Calculated properties

Calculations on monoclinic Li4SeO5(001) [C2/c] (film thickness 7.8 Å) with HSE12s yield a computed minimum direct band gap of 5.423 eV. With HSE, we obtain for the (11-20) surface of In2Al2PAs3 [P3m1] (10.3 Å film) a computed minimum direct band gap of 1.952 eV. Calculations on monoclinic In3BiSe6(010) [P2_1/m] (film thickness 6.2 Å) with HSE yield a computed minimum direct band gap of 1.348 eV. With HSE, we obtain for tetragonal SrSiAs2(110) [I-42d] (film thickness 12.6 Å) a computed minimum direct band gap of 1.991 eV. With HSE06@PBE, we obtain for tetragonal HfBa2O4 [I4/mmm] a computed minimum direct band gap of 5.176 eV. Calculations on the (010) surface of TlHgCl3 [Pnma] (8.6 Å film) with HISS yield a computed minimum direct band gap of 4.459 eV. When bulk TlHgCl3 (Pnma) is measured, the band gap is 2.74 eV (single crystal, 292 K, optical absorption edge). With HSE, we obtain for tetragonal CdO(100) [I4/mcm] (film thickness 7.6 Å) a computed minimum direct band gap of 2.452 eV. As measured, CdO (Fm-3m) has a smallest direct gap of 2.29 eV (polycrystal, optical, degenerate n-type, annealed at 1000 C, Burstein shifted, photocurrent spectroscopy). Calculations on orthorhombic PtRb2Te2 [Immm] with HSE yield a computed minimum direct band gap of 2.262 eV. Calculations on trigonal ordered In0.25Al0.75P0.25As0.75(11-20) [P3m1] (film thickness 6.1 Å) with HISS yield a computed minimum direct band gap of 1.909 eV. Calculations on trigonal Zn2SrF6(11-20) [P-31m] (film thickness 10.6 Å) with HISS yield a computed minimum direct band gap of 7.750 eV. With HSE, we obtain for a (11-20)-oriented film of BiHgAs (~8 Å thick, outermost Hg replaced by Cd) a computed minimum direct band gap of 0.664 eV. With HSE12s, we obtain for the (010) surface of W2NiB2 [Immm] (4.5 Å film) (remark: doubtful) a computed minimum direct band gap of 0.620 eV. Calculations on tetragonal BeNaP(100) [P4/nmm] (film thickness 11.2 Å) with r²SCAN yield a computed minimum direct band gap of 1.781 eV. With HSE, we obtain for a (11-20) film of Y2PtAs2 (about 8 Å thick (on the ordered crystal's own axes), with Pd for the outermost Pt) a computed minimum direct band gap of 0.461 eV. Calculations on monoclinic GaBiSe3(010) [P2_1/m] (film thickness 11.7 Å) with HSE (remark: doubtful: the cells may differ in a second way, such as a distortion that only some of them made, so their differences needn't come from the stated change) yield a computed minimum direct band gap of 2.057 eV. Calculations on orthorhombic ordered CdS0.5Te0.5(010) [Pmc2_1] (film thickness 7.5 Å) with HSE yield a computed minimum direct band gap of 1.704 eV. Calculations on the (11-20) surface of CaSn2Te3 [P-3m1] (4.5 Å film) with HSE yield a computed minimum direct band gap of 2.355 eV. Calculations on the (11-20) surface of LiVSe2 [R3m] (6.7 Å film) with HSE yield a computed minimum direct band gap of 1.306 eV. With vdW-DF3-opt1, we obtain for monoclinic ZrF4(001) [P2_1/c] (film thickness 15.3 Å) a computed minimum direct band gap of 4.942 eV. Calculations on a 2D form of monoclinic HfTe5 [Cm] (1L nanosheet) with N12-SX yield a computed minimum direct band gap of 1.050 eV. When bulk HfTe5 (Cmcm) is measured, the band gap is 0.01 eV (single crystal, 4.2 K, magneto-infrared Landau level spectroscopy). Calculations on hexagonal PbMgSSe [P-6m2] with GGA-PBEsol yield a computed minimum direct band gap of 0.879 eV. Calculations on orthorhombic ordered In0.6Al0.4P0.2As0.8(100) [Imm2] (film thickness 4.1 Å) with N12-SX yield a computed minimum direct band gap of 2.568 eV. Calculations on a 2D form of monoclinic Pt2HfS3Se3 [Cm] (1L nanosheet) with r2SCAN+rVV10 yield a computed minimum direct band gap of 1.284 eV. Calculations on orthorhombic YLaO3 [Pnma] with r2SCAN+D3(BJ)-ATM yield a computed minimum direct band gap of 5.025 eV. Calculations on a (10-10)-oriented film of RhAgRb2Cl6 (approximately 12 Å thick, indexed in the unit cell of the ordered structure) with HISS yield a computed minimum direct band gap of 3.767 eV. With BEEF-vdW, we obtain for the (010) surface of CsZnInP2 [C2/m] (8.3 Å film) a computed minimum direct band gap of 0.678 eV. With HSE06+D3(BJ), we obtain for a sheet of Hf5S6Se4 [C2/m] (2 layers) a computed minimum direct band gap of 1.733 eV and a reciprocal of the direction-averaged inverse hole effective mass of 0.231 mₑ. Calculations on the (001) surface of CsAuSe2S [C2/c] (14.1 Å film) with r²SCAN yield a computed minimum direct band gap of 1.925 eV. With GW (G₀W₀@r2SCAN), we obtain for monoclinic Al2InN3 [Cc] a computed minimum direct band gap of 3.461 eV. With GGA-PBEsol, we obtain for the (010) surface of GeO2 [Pna21] (7.2 Å film) a computed minimum direct band gap of 2.271 eV. As measured, bulk GeO2 (rutile, P42/mnm) has a band gap of 4.68 eV (10 K, optical absorption). Calculations on trigonal Zn2MgN2 [P-3m1] with HSE yield a computed minimum direct band gap of 1.473 eV. Calculations on the (110) surface of half-Heusler ScNiSb [F-43m] (10.7 Å film) with LDA (remark: doubtful: the gap is so narrow that the bands may be crossed or inverted) yield a computed minimum direct band gap of 0.079 eV.